DFT results

cubic GeRu$_2$Ti [Fm$\bar{3}$m], [110], [001] shear strain component = +5.4% by PBEsol (remark: without LO-TO splitting) => highest zone-center phonon frequency 256 cm⁻¹
Sc4InAlN6 [C2/m] by r2SCAN (remark: without LO-TO splitting) => highest zone-center phonon frequency 656 cm⁻¹
Ta2Nb2CN [P3m1], +2% biaxial strain in the (0001) plane, other dimensions held by PET-MAD-S 1.6 (machine-learned potential) (remark: without LO-TO splitting) => highest zone-center phonon frequency 584 cm⁻¹
chalcopyrite AgInTe$_2$, +2.25% strain along [110], no Poisson relaxation by PET-MAD-S 1.6 (machine-learned potential) (remark: without LO-TO splitting) => highest zone-center phonon frequency 156 cm⁻¹ [experiment: unstrained AgInTe2 (I-42d): highest zone-centre phonon 168 cm⁻¹ (far-infrared reflectivity)]